| Compound | Symmetry | Case | experimental value | Theory | Calculated E_gap [eV] |
|---|---|---|---|---|---|
| Y3BiAl2O9 | #14 | - | - | r2SCAN | 3.9 |
| K2BaNiO3 | P4/mmm | - | - | r2SCAN+U | 1.1 |
| K2Ag | #140 | ISPIN = 1 | - | r2SCAN | 0.0 |
| Ge2SeS | #160 | - | Ge2SeS (alloy, Pnma): band gap 1.28 eV (optical absorption) | HSE06 | 0.7 |
| NaY2S3 | #194 | - | - | r2SCAN | 0.0 |
| Cd2ZnAs2 | #142 | - | - | HSE06 | 0.4 |
| Ba3Bi4 | #198 | - | - | HSE06 | 0.8 |
| NaScSi | #129 | - | - | HSE06 | 1.0 |
| LiAg3Si2O6 | #4 | - | - | HSE06 | 2.7 |
| La3Pd8Sb4 | Fm-3m | - | - | r2SCAN | 0.0 |
| K2Cu4Si3Te9 | #204 | - | - | r2SCAN+rVV10 | 0.0 |
| Cs3Rb6Tl3Re12Te29Se | #146 | - | - | r2SCAN+rVV10 | 1.3 |
| Cs4Fe3AuAl3H18 | #10 | - | - | HSE06 | 2.7 |
| gadolinium titanium niobate (GdTiNbO6) | #33 | - | - | HSE06 | 4.7 |
| Ag2Mg2Fe(AsO4)3 | #15 | - | - | r2SCAN+U | 1.3 |
| MgIn3ON3 | #26 | - | - | r2SCAN+rVV10 | 0.6 |
| delafossite platinum cobalt oxide | - | - | band gap 0 eV (delafossite 3R, metallic, no gap) | r2SCAN | 0.0 |
| Al5(SH)S7 | #1 | - | - | r2SCAN | 3.0 |
| PdIn2GeS4 | P1 | - | - | HSE06 | 1.6 |
| lead(II) metavanadate (PbV2O6) | #12 | - | PbV2O6 (Pnma): band gap 2.6 eV | r2SCANh | 3.0 |
| GaGeO2N | C2/m | - | - | r2SCAN | 2.8 |
| polonium(IV) oxide (PoO2) | #61 | - | - | r2SCAN | 2.9 |
| La-327 (La3Ni2O7) | #11 | - | - | r2SCAN+U | 0.5 |
| ZnGaAlSiN4 | Pc | - | - | HSE06 | 4.8 |
| GaSi3C3N | #6 | - | - | HSE06 | 3.6 |
| antifluorite dicalcium silicide | - | - | Ca2Si (Pnma): band gap 0.9 eV (298 K, from conductivity slope or optical absorption edge, not stated which) | HSE06 | 1.0 |
| Sr2SnO4 | P-62m | - | Sr2SnO4 (Cmce): optical gap 4.6 eV (roughly, at an unstated temperature, by optical absorption) | r2SCAN | 3.0 |
| CdIn3AsSe4 | #1 | - | - | an optimally tuned hybrid with spin-orbit coupling | 1.7 |
| TlInF6 | R-3 | - | - | DD-r2SCANH with spin-orbit coupling | 7.4 |
| bismuth arsenide (BiAs) | #62 | - | - | HSE06+D3 | 0.0 |
| Ni6PtO8 | #225 | - | - | r2SCAN+U | 2.8 |
| antifluorite disodium oxide | - | - | - | r2SCAN | 2.6 |